1. HgCaO$_2$ [#166]: r²SCANh static dielectric constant 7.0
2. TiBi$_2$O$_5$ [#36]: r²SCANh static dielectric constant 32.7
3. Zn$_2$MgS$_3$ [#36]: HSEsol static dielectric constant 7.5
4. Li2ErCuBr6 [C2]: r²SCAN+rVV10 static dielectric constant 8.0
5. orthorhombic MgSiN$_2$: r²SCAN static dielectric constant 8.3 [measured: static permittivity 10 (powder)]
6. FeSb$_3$P$_6$O$_{24}$ [#146]: r²SCAN+U, with HSE06's ε∞ static dielectric constant 6.7
7. VMg$_3$O$_4$ [#221]: r²SCAN+U, with HSE06's ε∞ static dielectric constant 9.7
8. Hf$_{15}$CaO$_{31}$ [#1]: r²SCAN static dielectric constant 17.4
9. ordered In$_{0.25}$Al$_{0.75}$N [#8]: r²SCANh static dielectric constant 8.9
10. double perovskite TaYSr$_2$O$_6$: r²SCAN static dielectric constant 26.3 [measured: Sr(Y0.5Ta0.5)O3 (alloy, perovskite): static permittivity 28 (ceramic, microwave frequency)]
11. PbZrO4 [P2/c]: PBE0 static dielectric constant 20.7
12. SiSe [#62]: r²SCAN+D4 static dielectric constant 21.3
13. CdAg$_2$SiTe$_4$ [#82]: r²SCAN+rVV10 static dielectric constant 11.2
14. ordered In$_{0.5}$Ga$_{1.5}$O$_3$ [#8]: r²SCANh static dielectric constant 13.4
15. AlNi$_3$Li$_2$O$_6$ [#5]: r²SCAN+U, with HSE06's ε∞ static dielectric constant 13.1
16. V$_2$FeAgO$_7$ [#2]: r²SCAN+U, with HSE06's ε∞ static dielectric constant 14.8
17. pyrochlore Y2Hf2O7 [Fd-3m]: PBE0 static dielectric constant 37.1
18. InZn$_3$CuS$_5$ [#20]: r²SCANh static dielectric constant 8.8
19. orthorhombic Sr$_2$Si [#62]: HSEsol static dielectric constant 24.2
20. In$_7$Te$_{10}$ [#155]: r²SCAN+rVV10 static dielectric constant 12.1
21. ordered AgGaSe$_{1.5}$S$_{0.5}$ [#5]: r²SCANh static dielectric constant 9.5
22. AgC$_3$N$_4$H$_2$ [#33]: r²SCAN static dielectric constant 5.1
23. LaAuO2 [R-3m]: HSE06 static dielectric constant 12.4
24. Cs$_2$Te$_2$ [#55]: HSEsol static dielectric constant 8.1